* tetragonal Pr2FeAl4Si2 [I4/mmm, tetragonal]: r²SCAN (remark: 4f moments left out) largest atomic magnetic moment 1.49 Bohr magnetons, saturation magnetization 0.00 T, absolute value of the spin polarization at E_F 0.0 %, energy of the lowest non-ferromagnetic order relative to the ferromagnetic state -77 meV per magnetic atom
* ThCoSi [P4/nmm]: r2SCAN+rVV10 largest atomic magnetic moment 1.01 Bohr magnetons, saturation magnetization 0.25 T, absolute value of the spin polarization at E_F 76 %, energy of the lowest non-ferromagnetic order relative to the ferromagnetic state 68.1 meV per magnetic atom
* orthorhombic Cr3GeC [Cmcm, orthorhombic]: r²SCAN largest atomic magnetic moment 1.99 Bohr magnetons, saturation magnetization 0.00 T, absolute value of the spin polarization at E_F 0.0 %, energy of the lowest non-ferromagnetic order relative to the ferromagnetic state -115 meV per magnetic atom
* tetragonal Sr2CoO4 [I4/mmm, tetragonal]: r2SCAN+U (remark: the magnetic order is undecided) largest atomic magnetic moment 2.51 Bohr magnetons, saturation magnetization 0.38 T, absolute value of the spin polarization at E_F 100 %, energy of the lowest non-ferromagnetic order relative to the ferromagnetic state 2 meV per magnetic atom
* La2NiI [Pnma]: r2SCAN+rVV10 largest atomic magnetic moment 0.09 Bohr magnetons, saturation magnetization 0.04 T, absolute value of the spin polarization at E_F 9 %
* ScMg2 [P-3m1]: GGA-PBE largest atomic magnetic moment 0.24 Bohr magnetons, saturation magnetization 0.06 T, absolute value of the spin polarization at E_F 26 %, energy of the lowest non-ferromagnetic order relative to the ferromagnetic state 1 meV per magnetic atom
* monoclinic Ho2LuNi2 [C2/m, monoclinic]: r²SCAN (remark: 4f moments left out; the magnetic order is undecided) largest atomic magnetic moment 0.04 Bohr magnetons, saturation magnetization 0.03 T, absolute value of the spin polarization at E_F 15 %, energy of the lowest non-ferromagnetic order relative to the ferromagnetic state 3 meV per magnetic atom
* gillespite-type CaCrSi4O10: r2SCAN+U (remark: the magnetic order is undecided) largest atomic magnetic moment 3.02 Bohr magnetons, saturation magnetization 0.00 T, energy of the lowest non-ferromagnetic order relative to the ferromagnetic state 0.0 meV per magnetic atom
* trigonal BaFeO3 [P-3m1, trigonal]: r2SCAN+U largest atomic magnetic moment 3.89 Bohr magnetons, saturation magnetization 0.00 T, energy of the lowest non-ferromagnetic order relative to the ferromagnetic state -96.2 meV per magnetic atom [measured: BaFeO3 (cubic perovskite, Pm-3m): saturation moment per atom 0.7 μB (powder, in a saturating field, magnetisation)]
* orthorhombic BaLaGe [Pnma, orthorhombic]: r²SCAN largest atomic magnetic moment 0.18 Bohr magnetons, saturation magnetization 0.10 T, absolute value of the spin polarization at E_F 30 %, energy of the lowest non-ferromagnetic order relative to the ferromagnetic state 44 meV per magnetic atom
* orthorhombic Na5GdO4 [Pmmn, orthorhombic]: r²SCAN (remark: the magnetic order is undecided) largest atomic magnetic moment 6.79 Bohr magnetons, saturation magnetization 0.50 T, energy of the lowest non-ferromagnetic order relative to the ferromagnetic state 0.0 meV per magnetic atom
* tetragonal ThRuSi [P4/nmm, tetragonal]: GGA-PBE largest atomic magnetic moment 0.04 Bohr magnetons, saturation magnetization 0.02 T, absolute value of the spin polarization at E_F 37 %
* tetragonal ThMnGe [P4/nmm, tetragonal]: r²SCAN largest atomic magnetic moment 3.71 Bohr magnetons, saturation magnetization 0.00 T, absolute value of the spin polarization at E_F 0.0 %, energy of the lowest non-ferromagnetic order relative to the ferromagnetic state -141 meV per magnetic atom
* hexagonal Ra2FeNbO6 [P6_3mc, hexagonal]: r²SCAN largest atomic magnetic moment 3.82 Bohr magnetons, saturation magnetization 0.00 T, energy of the lowest non-ferromagnetic order relative to the ferromagnetic state -4 meV per magnetic atom
* rhombohedral AuRhF6 [R-3, rhombohedral]: r²SCAN largest atomic magnetic moment 0.82 Bohr magnetons, saturation magnetization 0.22 T, energy of the lowest non-ferromagnetic order relative to the ferromagnetic state 35 meV per magnetic atom
* UAl3Si [Cmmm]: r²SCAN largest atomic magnetic moment 2.00 Bohr magnetons, energy of the lowest non-ferromagnetic order relative to the ferromagnetic state -86 meV per magnetic atom
* tetragonal HfV2Ga4 [I4/mmm, tetragonal]: r²SCAN largest atomic magnetic moment 1.38 Bohr magnetons, saturation magnetization 0.00 T, absolute value of the spin polarization at E_F 0.0 %, energy of the lowest non-ferromagnetic order relative to the ferromagnetic state -94 meV per magnetic atom
* half-Heusler TiFeSb: r²SCAN largest atomic magnetic moment 2.04 Bohr magnetons, saturation magnetization 0.21 T, absolute value of the spin polarization at E_F 84 %
* monoclinic CuF2 [P21/c]: r²SCAN largest atomic magnetic moment 0.74 Bohr magnetons, saturation magnetization 0.00 T, energy of the lowest non-ferromagnetic order relative to the ferromagnetic state -27 meV per magnetic atom [measured: ordered moment 0.75 μB (monoclinic distorted rutile, for Cu, neutron powder diffraction)]
* CrFeP2 [P63/mmc]: r²SCAN (remark: the magnetic order is undecided) largest atomic magnetic moment 1.80 Bohr magnetons, saturation magnetization 0.38 T, absolute value of the spin polarization at E_F 17 %, energy of the lowest non-ferromagnetic order relative to the ferromagnetic state 2 meV per magnetic atom
* LaMgNi4 [F-43m]: r²SCAN (remark: the magnetic order is undecided) largest atomic magnetic moment 0.24 Bohr magnetons, saturation magnetization 0.09 T, absolute value of the spin polarization at E_F 59 %, energy of the lowest non-ferromagnetic order relative to the ferromagnetic state 4 meV per magnetic atom
* TiCoGa5 [P4/nmm]: r²SCAN (remark: the magnetic order is undecided) largest atomic magnetic moment 0.35 Bohr magnetons, saturation magnetization 0.00 T, absolute value of the spin polarization at E_F 0.0 %, energy of the lowest non-ferromagnetic order relative to the ferromagnetic state -1 meV per magnetic atom
* tetragonal Th2PaO5Te [P4/nmm, tetragonal]: r2SCAN+rVV10 (remark: the magnetic order is undecided) largest atomic magnetic moment 0.73 Bohr magnetons, saturation magnetization 0.08 T, absolute value of the spin polarization at E_F 100 %, energy of the lowest non-ferromagnetic order relative to the ferromagnetic state 0.0 meV per magnetic atom
* Am2O2(CN2) [P-3m1]: r²SCAN largest atomic magnetic moment 5.39 Bohr magnetons, saturation magnetization 0.00 T, energy of the lowest non-ferromagnetic order relative to the ferromagnetic state -10 meV per magnetic atom
* tetragonal ThScGe [I4/mmm, tetragonal]: r²SCAN (remark: the magnetic order is undecided) largest atomic magnetic moment 0.31 Bohr magnetons, saturation magnetization 0.10 T, absolute value of the spin polarization at E_F 25 %, energy of the lowest non-ferromagnetic order relative to the ferromagnetic state 1.7 meV per magnetic atom
* cubic Ce3In [Pm-3m, cubic]: GGA-PBE largest atomic magnetic moment 0.96 Bohr magnetons, saturation magnetization 0.34 T, absolute value of the spin polarization at E_F 44 %, energy of the lowest non-ferromagnetic order relative to the ferromagnetic state 19 meV per magnetic atom
* hexagonal UIr3B4 [P6_3/m, hexagonal]: r²SCAN largest atomic magnetic moment 1.68 Bohr magnetons, saturation magnetization 0.00 T, absolute value of the spin polarization at E_F 0.0 %, energy of the lowest non-ferromagnetic order relative to the ferromagnetic state -35 meV per magnetic atom
* FeWN2 [P63/mmc]: r²SCAN largest atomic magnetic moment 3.41 Bohr magnetons, saturation magnetization 1.19 T, absolute value of the spin polarization at E_F 100 %, energy of the lowest non-ferromagnetic order relative to the ferromagnetic state 18 meV per magnetic atom
* orthorhombic ZrAgAu [Cmcm, orthorhombic]: r2SCAN+rVV10 (remark: the magnetic order is undecided) largest atomic magnetic moment 0.21 Bohr magnetons, saturation magnetization 0.08 T, absolute value of the spin polarization at E_F 28 %, energy of the lowest non-ferromagnetic order relative to the ferromagnetic state -1 meV per magnetic atom
* orthorhombic K2CoO2 [Ibam, orthorhombic]: r2SCAN+U largest atomic magnetic moment 2.44 Bohr magnetons, saturation magnetization 0.00 T, energy of the lowest non-ferromagnetic order relative to the ferromagnetic state -35.3 meV per magnetic atom
* rhombohedral SrEuO2 [R-3m, rhombohedral]: r²SCAN (remark: the magnetic order is undecided) largest atomic magnetic moment 6.66 Bohr magnetons, saturation magnetization 1.22 T, absolute value of the spin polarization at E_F 89 %, energy of the lowest non-ferromagnetic order relative to the ferromagnetic state 2 meV per magnetic atom
* rock-salt EuO: HSE largest atomic magnetic moment 6.78 Bohr magnetons, saturation magnetization 2.43 T, energy of the lowest non-ferromagnetic order relative to the ferromagnetic state 13 meV per magnetic atom [measured: ordered moment 6.9 μB (rock salt, for Eu), saturation magnetisation 2.41 T (extrapolated to 0 K)]